A 2D sheet of ordered AlSe0.5S0.5 (on the lattice of Ga2SeS) was studied in r2SCAN, where its ionization potential equals 6.17 eV.
CdZnP2S6 [No. 5] (+2% biaxial strain in the (001) plane) was studied in HSE06@PBE, where its theoretical band gap Eg equals 2.80 eV.
Within PBEsol, GeSi2O6 [No. 21] (remark: doubtful) is found to have a directional harmonic mean hole mass ⟨1/mh*⟩⁻¹ of 3.040 m0.
alpha-Si3N4 [P31c] (-1% biaxial strain in the (0001) plane) was studied in GFN1-xTB (tight binding), where its atomic volume equals 11.3 Å³/atom. When unstrained Si3N4 (P31c) is measured, the volume is 10.49 Å³/atom (diffraction).
Within GFN1-xTB (tight binding), NbMo2TaS8 [No. 187] (remark: doubtful: it relaxed to a cell whose proportions differ from the given one's by over 8%) is found to have a mean density of states in a window of roughly ±0.4 eV centred on EF of 0.439 states/eV per atom.
Within PBEsol, PtAuGe2 [No. 58] is found to have a mean density of states in a window of roughly ±0.2 eV centred on EF of 0.380 states/eV per atom.
Fe2PtNi [Pmmm] was studied in LAK, where its magnetic moment equals 1.76 μ_B/atom.
Within PBEsol, L12 Pd3Sn [Pm-3m] (remark: doubtful: differences from other cells or methods may come from unequal k-meshes, smearings or other settings) is found to have a compression modulus of 174 GPa.
HfMoN2 [No. 187] was studied in r2SCAN (remark: doubtful), where its ⟨vF⟩ equals 2.721 10⁵ m/s.
Within PBE, Zr6SiGeO16 [No. 5] is found to have a theoretical band gap Eg of 4.00 eV.
Within revTPSS, Li2TaNbO6 [R-3] (+2.4% biaxial strain in the (0001) plane) is found to have a theoretical minimum direct band gap of 2.855 eV.
Within PBEsol, PtNiSi2 [No. 26] (at 5 GPa) is found to have a maximum first-shell bond length around silicon of 2.710 Å and a relative volume change of -2.440 %.
Within PBE, WMo2VS8 [P3m1] (remark: doubtful: it includes the strain energy of another functional's geometry) is found to have a ΔHf of -0.85 eV per atom.
Within LDA, Zr4IrCu3 [P4/mmm] is found to have a mean density of states in a window of roughly ±0.2 eV centred on EF of 0.965 states/eV per atom.
Within PET-OMat-S+D3(BJ) (machine-learned potential), MgHg2Zn3Se6 [P31m] (remark: without LO-TO splitting) is found to have a highest Γ-point phonon frequency of 310 cm^-1.
Within PBE, YInB2N4 [No. 8] (at 10 GPa) is found to have an atomic volume of 10.3 Å³/atom.
Within PBEsol, Ga5Al3N8 [P3m1] (+0.5% uniaxial strain along [1-100]) is found to have a directional harmonic mean hole mass ⟨1/mh*⟩⁻¹ of 0.680 m0, an elastic strain energy of 0.239 meV atom⁻¹ and a uniaxial stress (tension positive) of 1.498 GPa.
Within PET-MAD-S 1.6 (machine-learned potential), CuIn5Se8 [No. 111] is found to have an atomic volume of 28.1 Å³/atom.
hexagonal MnCoGe [No. 194] (+1.6% biaxial strain in the (0001) plane) was studied in PBE, where its a-axis lattice constant equals 4.145 Å, its unit-cell edge length c equals 5.082 Å, its theoretical density equals 8.189 g/cc, its average nearest-neighbor distance equals 2.443 Å, its shortest center-to-vertex distance in the Mn coordination polyhedron equals 2.541 Å and its maximum first-shell bond length around manganese equals 2.710 Å. Measurements on unstrained MnCoGe (P63/mmc) find a = 4.067, c = 5.284 Å (neutron diffraction).
YNbO4 [No. 13] was studied in PBEsol, where its atomic volume equals 12.0 Å³/atom. As measured, YNbO4 (C2/c) has a volume of 12.36 Å³/atom (diffraction).
HfMo3N4 [No. 12] (+3.6% uniaxial strain along [100]) was studied in PBEsol, where its theoretical band gap Eg equals 0.00 eV.
Within HSE06, zircon-type ThGeO4 is found to have a theoretical minimum direct band gap of 5.996 eV.
A 2D sheet of WMoS2Se2 (+1.6% biaxial strain in its plane) was studied in PET-OMat-S (machine-learned potential), where its elastic strain energy equals 6.671 meV atom⁻¹ and its average in-plane stress σ2D (+ tensile, − compressive) equals 2.134 N/m.
Within SevenNet-l3i5 (machine-learned potential), PtNi3GeSi [P3m1] is found to have a ΔHf of -0.42 eV per atom.
ordered Si0.125Ge0.875 [No. 38] (-1% uniaxial strain along [010]) was studied in PBE, where its lowest q = 0 optical phonon frequency ν_opt (minus sign if imaginary) equals 57.28 cm^-1.
TiNbMo2 [No. 12] (+1.5% shear strain between [001] and [010]) was studied in PBEsol, where its mean density of states in a window of roughly ±0.2 eV centred on EF equals 1.084 states/eV per atom, its ⟨vF⟩ equals 4.666 10⁵ m/s, its elastic strain energy equals 0.872 meV atom⁻¹ and its tangential stress equals 1.158 GPa.
ordered Hg0.5Zn0.5Se [No. 156] was studied in PBE+D3 (remark: doubtful: it includes the strain energy of another functional's geometry), where its ΔHf equals -0.41 eV per atom.
A 2D sheet of Ga4Te2SeS (+1.2% biaxial strain in its plane) was studied in LDA (remark: doubtful), where its ionization potential equals 5.69 eV.
Fe4Ni [Fmmm] (-1% biaxial strain in the (001) plane) was studied in PET-OMat-S (machine-learned potential), where its atomic volume equals 11.3 Å³/atom.
FeNi [P-6m2] was studied in rVV10, where its mean density of states in a window of roughly ±0.2 eV centred on EF equals 0.929 states/eV per atom, its ⟨vF⟩ equals 3.136 10⁵ m/s, its spin polarization around the Fermi energy equals -54.05 % and its highest spin moment of any atom equals 2.475 μ_B. Measurements on Fe0.5Ni0.5 (alloy, Fm-3m) find an ordered moment of 2.6 μB (for Fe, neutron diffraction and magnetometry).
MnZnAl4Te8 [No. 5] (-0.5% biaxial strain in the (001) plane) was studied in MACE-MPA-0 (machine-learned potential), where its atomic volume equals 31.8 Å³/atom.
A 2D sheet of Cr3Se4 (+2% uniaxial strain along a shortest lattice vector) was studied in LDA, where its work function equals 5.18 eV.